Simulation summary

- TlGaAl3As5 (Imm2): GFN1-xTB (tight binding) V/N 24.5 Å³ per atom
- In2B2PAs3 (Cm): GGA-PBEsol formation energy 0.18 eV atom⁻¹
- Hg2ZnSe3 (P3m1), at 2 GPa: HSEsol V/N 25.4 Å³ per atom
- ordered In0.5Al0.5S (C2/c): GGA-PBEsol (remark: doubtful) direction-averaged optical dielectric constant 9.778, mean long-wavelength refractive index 3.127
- ordered TlAuSe1.5S0.5 (Amm2), -1.2% strain applied along the [010] axis: GGA-PBEsol V/N 25.4 Å³ per atom
- La2LuAlS6 (R3): GGA-PBEsol total (electronic + ionic) dielectric constant 21.4
- B1 AlP: LDA largest normal-mode wavenumber at the simulation cell's Brillouin-zone center 316.5 cm⁻¹
- ZrAl2Ga (P4/mmm): TPSS (remark: doubtful: it includes the strain energy of another functional's geometry) formation energy -0.49 eV atom⁻¹
- rock-salt TaC, -1% isotropic strain within the (110) plane: PET-OMat-S (machine-learned potential) V/N 11.1 Å³ per atom [measured: unstrained TaC (Fm-3m): volume 11.04 Å³/atom (diffraction)]
- Y2CoNiSe6 (R-3): TM formation energy -1.00 eV atom⁻¹
- CaYS2 (P63/mmc): PET-OMAD-S (machine-learned potential) elastic stiffness constant C44 48.30 GPa, Poisson's ratio from the Hill-averaged bulk and shear moduli 0.284, longitudinal wave speed c_L in a polycrystal 5.740 km s⁻¹, v_t (polycrystal) 3.153 km s⁻¹, Debye temperature (elastic) 378.2 K
- LuTl2InCl6 (R3), constrained to the ScTl2InCl6 lattice: DD-PBE0 calculated smallest valence-to-conduction band gap at the same k-point 4.769 eV
- TiIrCoAl (F-43m), constrained to the HfIrCoAl lattice: PBEsol+DMFT calculated energy gap 0.00 eV
- Ba (Im-3m), (001) biaxial strain, ε_∥ = +3%, ε_⊥ = 0: LDA DOS within ~0.2 eV of E_F 1.271 states/eV per atom, mean Fermi velocity ⟨v_F⟩ 3.805 10⁵ m/s, energy relative to the unstrained structure 6.792 meV/atom, avg. in-plane stress (+ = tension) 0.612 GPa
- PbGe2S6 (Fdd2): r²SCAN (remark: doubtful: this method may have relaxed the cell to another structure than the given one) calculated smallest valence-to-conduction band gap at the same k-point 1.547 eV
- LuNi4Al (F-43m): HSE06 B_0 155 GPa
- AgCu2Br4 (I-4): GFN1-xTB (tight binding) V/N 29.3 Å³ per atom
- AgSbO2 (C2/c): DD-r2SCANH calculated energy gap 2.69 eV
- ZnHgS2 (Pmn21), +0.75% biaxial strain in the (001) plane: GGA-PBEsol lowest Γ-point phonon frequency excluding acoustic modes (imaginary reported as negative) 17.08 cm⁻¹
- Sc2S3 (C2/m): MACE-MPA-0+D3(BJ) (machine-learned potential) formation energy -2.01 eV atom⁻¹ [measured: Sc2S3 (Fddd): formation enthalpy -1171.5 kJ/mol (298 K)]
- Ag3SO4F (P-43m): r²SCAN lowest Γ-point phonon frequency excluding acoustic modes (imaginary reported as negative) 28.58 cm⁻¹
- LaIn2O4I (P4/mmm): HSE06 calculated smallest valence-to-conduction band gap at the same k-point 1.167 eV, hole conductivity effective mass (directional harmonic mean) 0.716 mₑ
- BaHfN2 (I-42d): LDA formation energy -1.61 eV atom⁻¹
- NiSn (P63/mmc), uniaxial strain ∥ [0001]: +1.5%, transverse dimensions constant: LDA DOS within ~0.2 eV of E_F 0.515 states/eV per atom, mean Fermi velocity ⟨v_F⟩ 7.065 10⁵ m/s, energy relative to the unstrained structure 2.301 meV/atom, tension-positive uniaxial stress 3.096 GPa
- Mg6Zr2NbPb3 (C2/m): MACE-MPA-0 (machine-learned potential) (remark: without LO-TO splitting) top zone-centre optical mode 255 cm⁻¹
- ordered MgSe0.5Te0.5 (I-42d), -1.5% isotropic strain within the (100) plane: GW (G0W0 from r2SCAN) calculated smallest valence-to-conduction band gap at the same k-point 3.978 eV
- Pt3RhCu2Al6 (I4mm), (001) biaxial strain, ε_∥ = +2%, ε_⊥ = 0: r²SCAN mean nearest-neighbor separation 2.624 Å, shortest Rh–neighbor distance in the first coordination shell 2.627 Å, longest Rh bond length in the first coordination shell 3.127 Å
- θ-Al2O3 (C2/m), +2.4% uniaxial strain along [100], other dimensions held: HSE06 calculated smallest valence-to-conduction band gap at the same k-point 6.643 eV [measured: unstrained Al2O3 (α (sapphire), R-3c): band gap 8.8 eV]
- ZnSiO3 (R-3c): GGA-PBEsol total (electronic + ionic) dielectric constant 28.6
- chalcopyrite ZnSnP2 (I-42d): B1WC calculated smallest valence-to-conduction band gap at the same k-point 1.675 eV [measured: band gap 1.45 eV (chalcopyrite)]
- K3Lu3Se2S4 (C2/m): GGA-PBEsol V/N 25.3 Å³ per atom
- YSeF (P4/nmm): r²SCAN calculated energy gap 1.48 eV